Calculations on a random mixed crystal of Ag1.917Cu1.083AsS4 in Pmn21 with r2SCAN yield a volume per atom of 20.8 Å³/atom.

With r2SCAN+rVV10, we obtain for a random alloy of CdGe0.125Si0.875As2 in I-42d a volume per atom of 23.8 Å³/atom.

Calculations on Hf2SbTe2 in R-3m with r2SCAN+rVV10 yield a volume per atom of 28.1 Å³/atom.

Calculations on a random mixed crystal of Zr0.375Hf0.625SiO4 in I41/amd with r2SCAN yield a volume per atom of 10.8 Å³/atom.

Calculations on Ag2CdSnTe4 in I-42m with r2SCAN+rVV10 yield a volume per atom of 33.3 Å³/atom.

With r2SCAN+rVV10, we obtain for a random mixed crystal of Mg0.257Cd0.743Se in F-43m a volume per atom of 27.8 Å³/atom.

With r2SCAN, we obtain for BaMo3O10 in P21/c a volume per atom of 13.9 Å³/atom.

With r2SCAN+rVV10, we obtain for C10H8Cl2N2OPb in C2 a volume per atom of 12.2 Å³/atom. Experimentally, it has a volume of 12.71 Å³/atom (293 K, diffraction).

Calculations on a random alloy of CaV0.25Rh0.75O3 in Pnma with r2SCAN+U yield a volume per atom of 11.1 Å³/atom.

Calculations on Cu2NiSiO5 in C2/m with r2SCAN+U yield a volume per atom of 11.2 Å³/atom.

Calculations on a random mixed crystal of Cr0.381Hf0.619Se2 in P-3m1 with r2SCAN+rVV10 yield a volume per atom of 23.3 Å³/atom.

Calculations on a random mixed crystal of Ag3Sn0.75Sb0.25 in Pmmn with r2SCAN yield a volume per atom of 19.0 Å³/atom.

Calculations on a random mixed crystal of Rh0.062Cd0.938Se in P63mc with r2SCAN+rVV10 yield a volume per atom of 28.0 Å³/atom.

With r2SCAN+rVV10, we obtain for C6H8BKN4 in Cmc21 a volume per atom of 10.4 Å³/atom. Experimentally, it has a volume of 10.98 Å³/atom (150 K, diffraction).

With r2SCAN+U+rVV10, we obtain for CrH2P3O10·2H2O in P2/c a volume per atom of 10.2 Å³/atom.

With r2SCAN, we obtain for MgCoBO4 in Pnma a volume per atom of 8.6 Å³/atom.